r²SCAN run on CrGeAl2 (I4/mmm), P = 10 GPa finished: volume per atom = 13.7 Å³/atom
r²SCAN run on Zn2Hg2SSe3 (P3m1) finished: volume per atom = 25.2 Å³/atom
GGA-PBEsol run on MoP2 (Cmc21), P = 12 GPa finished: volume per atom = 13.6 Å³/atom
r²SCAN run on CuAlSiTe4 (I-4) finished: volume per atom = 29.7 Å³/atom
OFR2 run on ZrTe (P-6m2) finished: volume per atom = 23.7 Å³/atom; vs experiment: volume = 23.68 Å³/atom (diffraction)
PET-OMAD-S+D3(BJ) (machine-learned potential) run on Y2S2Se (Immm) finished: volume per atom = 25.6 Å³/atom
AM05 run on Ag2Se3 (Immm) finished: volume per atom = 22.2 Å³/atom
DFT-LDA run on Cs2NaCrI6 (P-3m1) finished: volume per atom = 37.7 Å³/atom
BEEF-vdW run on Cd2Hg2SSe3 (R3m) finished: volume per atom = 30.2 Å³/atom
r²SCAN run on TaGa2O4 (Imma) finished: volume per atom = 14.0 Å³/atom
PET-MAD-S 1.6 (machine-learned potential) run on InAl3Sb3As (P3m1), +1% (11-20) biaxial strain finished: volume per atom = 29.4 Å³/atom
r²SCAN run on ordered Ca4Mg2.5Zn0.5 (Cmmm), P = 2 GPa finished: volume per atom = 30.1 Å³/atom
vdW-DF2 run on La3CuN3 (P4/mmm) finished: volume per atom = 19.1 Å³/atom
GGA-PBEsol run on rock-salt MgS (Fm-3m) finished: volume per atom = 17.4 Å³/atom; vs experiment: volume = 17.61 Å³/atom (diffraction)
r²SCAN run on SnPb2STe2 (C2/m), ordered, space group Immm finished: volume per atom = 31.5 Å³/atom
MACE-MPA-0 (machine-learned potential) run on ordered Hf0.5Zr0.5Zn2 (Immm) finished: volume per atom = 17.1 Å³/atom
GGA-PBEsol run on NbV4Ni (F-43m) finished: volume per atom = 13.7 Å³/atom
PET-OMAD-S (machine-learned potential) run on ordered In0.875Al0.125Sb (Pmm2), uniaxially strained by -4.5% along [001] finished: volume per atom = 26.1 Å³/atom
HSE run on Ta2SnO6 (C2/c), P = 10 GPa finished: volume per atom = 12.0 Å³/atom; vs experiment: Ta2SnO6 (Cc) at ambient pressure: volume = 12.85 Å³/atom (diffraction)
r²SCAN run on TiNi3 (Fm-3m) finished: volume per atom = 11.6 Å³/atom; vs experiment: TiNi3 (P63/mmc): volume = 11.67 Å³/atom (diffraction)
HSEsol run on TiWCo5Pt (Pmm2) finished: volume per atom = 11.4 Å³/atom
GGA-PBEsol run on LaLuAl2O6 (P-3m1), P = 20 GPa finished: volume per atom = 11.2 Å³/atom
SevenNet-l3i5+D3(BJ) (machine-learned potential) run on Al2PbZrO6 (R3) finished: volume per atom = 10.9 Å³/atom
MACE-MPA-0 (machine-learned potential) run on BaMoSe3 (P63/mmc), P = 3 GPa finished: volume per atom = 24.0 Å³/atom
PET-OMat-S (machine-learned potential) run on ordered Zr0.75Ti0.25Se2 (Cmmm), uniaxially strained by +1.5% along [010] finished: volume per atom = 26.3 Å³/atom
GFN1-xTB (tight binding) run on Mo2Se (P-3m1) (remark: doubtful: it relaxed to a cell whose proportions differ from the given one's by over 8%) finished: volume per atom = 25.9 Å³/atom
r²SCAN run on LaCsSe2 (R-3m) finished: volume per atom = 36.5 Å³/atom
GGA-PBEsol run on LuCu2O4 (I41/a), +1% uniaxial strain along [001] finished: volume per atom = 10.5 Å³/atom
r²SCAN run on CoMoIrRh (Pmmm) finished: volume per atom = 13.3 Å³/atom
HSE run on SrBiFeNbO6 (R3) finished: volume per atom = 13.3 Å³/atom
MACE-MPA-0 (machine-learned potential) run on Ta4CrC4 (I4/m) finished: volume per atom = 11.7 Å³/atom
GGA-PBEsol run on Ir3Al (I4/mcm), P = 15 GPa finished: volume per atom = 13.3 Å³/atom